Simulation summary

* SnSi$_5$C$_6$ [R3, no. 146], -0.75% uniaxial strain along [1-100]: PBE theoretical smallest direct gap 2.597 eV
* 4H-SnS2 [P63mc]: LDA theoretical smallest direct gap 1.280 eV; vs experiment: SnS2 (P-3m1): smallest direct gap 2.88 eV (optical measurement)
* In$_2$GaAlP$_4$ [Cm, no. 8]: r²SCAN+D3(BJ)-ATM theoretical smallest direct gap 1.655 eV
* WMoTe$_4$ [Cm, no. 8], +2% biaxial strain in the (100) plane, other dimensions held: SCAN theoretical smallest direct gap 0.984 eV
* GaAlN$_2$ [P3m1, no. 156], +2% biaxial strain in the (0001) plane: HSE06@PBE theoretical smallest direct gap 3.908 eV